DFT results

At the TASK level, zinc substituting for aluminum (site 1 of 2) in InAl3As2Sb2 (space group #35) (site fraction 1/12) shows a computed largest gap near EF of 1.428 eV and a computed HOMO-LUMO gap of 0.000 eV.
According to mBEEF, a neutral iridium vacancy in Mg-Ir-Cu compound Mg3IrCu2 (space group #164) (48-atom supercell) has a D(E) averaged from about 0.4 eV below to about 0.4 eV above EF of 0.317 states/eV per atom.
At the mBJ level, the gallium aluminum nitride GaAl6N7 (space group #44) shows a computed largest gap near EF of 4.549 eV and a computed HOMO-LUMO gap of 4.549 eV.
According to optB88-vdW, a substitutional cadmium impurity (site 1 of 2) in Hg (space group #194) (25% Cd substitution) has a computed HOMO-LUMO gap of 0.000 eV.
According to MS1, the Fe-Co-Pd compound Fe3Co5Pd2 (space group #156) has a D(E) averaged from about 0.4 eV below to about 0.4 eV above EF of 0.835 states/eV per atom, a degree of spin polarisation around EF of -59.74 % and a largest single-site spin moment (m_max) of 2.843 μB.
At the HSE06 level, triclinic TlSbS2 shows an E_form of -0.4 eV/atom.
At the r2SCAN level, a (110)-oriented surface of Ta-Co compound TaCo8 (space group #139) (10.6 Å thick film) shows a γ_surf of 2.4 J m-2.
At the r2SCAN level, copper substituting for tungsten in scheelite-type BaWO4 (space group #88) (12.5% Cu substitution) shows a lattice parameter along the a axis of 5.630 angstrom, a unit-cell parameter c of 12.77 angstrom, an avg. dopant–NN distance (4 neighbors) of 1.800 angstrom and a volume change per atom of 0.220 %.
At the r2SCAN level, iodine substituting for tellurium (site 2 of 2) in Pb4SnSe2Te3 (space group #12) (site fraction 1/9) shows a lattice parameter along the a axis of 7.900 angstrom, a b-axis length of 4.528 angstrom, a unit-cell parameter c of 18.36 angstrom, an avg. dopant–NN distance (6 neighbors) of 3.430 angstrom and a volume change per atom of 1.070 %.
According to r2SCAN, Ag substituting for Pd (next to 3 Ga, 4 Pd, 3 Sc and 1 Zr) in ScZrPd4Ga2 (space group P-6m2) (1 in 16) has an energy of substitution of 1.2 eV.
According to PBEsol, the iridium palladium cobalt silicide IrPdCo2Si2 (space group #99) has a net magnetization of 0.1 μB/atom.
According to HSE06, the tantalum niobium molybdenum carbide Ta5Nb2MoC8 (space group #12) has a D(E) averaged from about 0.4 eV below to about 0.4 eV above EF of 0.274 states/eV per atom.
At the rVV10 level, aluminum substituting for tin in tetragonal SnTiO3 (25% Al substitution) shows a lattice parameter along the a axis of 3.856 angstrom, a unit-cell parameter c of 4.648 angstrom, an avg. dopant–NN distance (4 neighbors) of 1.818 angstrom and a volume change per atom of 0.889 %.
At the vdW-DF-C09 level, a (100)-oriented surface of Pd-Au-In compound Pd2Au3In2 (space group #12) (8.6 Å thick film) shows an E_vac − EF of 4.6 eV.
According to LDA, Cs3ScF6 (space group Fm-3m) has a computed band gap Eg of 6.4 eV.
According to N12, the lanthanum copper oxide La2Cu2O5 (space group #12) (remark: doubtful: it includes the strain energy of another functional's geometry) has an E_form of -2.1 eV/atom.
At the r2SCAN level, In5AlAs2Sb4 (space group #6) shows a lattice parameter along the a axis of 7.765 angstrom, a b-axis length of 4.486 angstrom and a unit-cell parameter c of 10.98 angstrom.
At the SevenNet-l3i5 (machine-learned potential) level, a neutral Se vacancy (4-fold site) in CsUCuSe3 (space group Cmcm) (36-atom cell, from the pure elements) shows an E_f of 2.9 eV.
At the HSE06 level, a neutral gallium vacancy (next to 3 Ga, 2 Pt and 4 Zr) in Zr-Pt-Ga compound ZrPtGa2 (space group #62) (32-site supercell, all Δμ = 0 relative to the elemental phases) (remark: doubtful: it includes the strain energy of another functional's geometry) shows an E_f of 2.5 eV.
According to HSE06, the Hf-Fe-Co-Zn compound Hf8FeCoZn2 (space group #139) (remark: doubtful: the cells may be in different spin or electronic states, so their differences needn't come from the stated change) has a formation energy referenced to the P4/mmm phases of Hf4FeZn and Hf4CoZn of -16.93 meV atom⁻¹.
At the PET-OMat-S (machine-learned potential) level, the sodium calcium bismuth hydride NaCa3Bi2H (space group #71) shows a bulk modulus B0 of 33 GPa.
According to HSE06, the (10-10) surface of Fe2Co3Ge (space group P-3m1) (10.3 Å film) (remark: doubtful: it includes the strain energy of another functional's geometry) has a γ_surf of 2.7 J m-2.
At the MS-PBEl level, a (001)-oriented surface of Yb-Au-In compound YbAuIn2 (space group #63) (3.8 Å thick film) (remark: doubtful) shows a D(E) averaged from about 0.2 eV below to about 0.2 eV above EF of 0.932 states/eV per atom.
At the PBEsol level, Cu2Sb-type MnAlGe (space group #129) shows an average volume per atom of 14 Å³/atom. As measured, it has a volume of 15.15 Å³/atom (diffraction).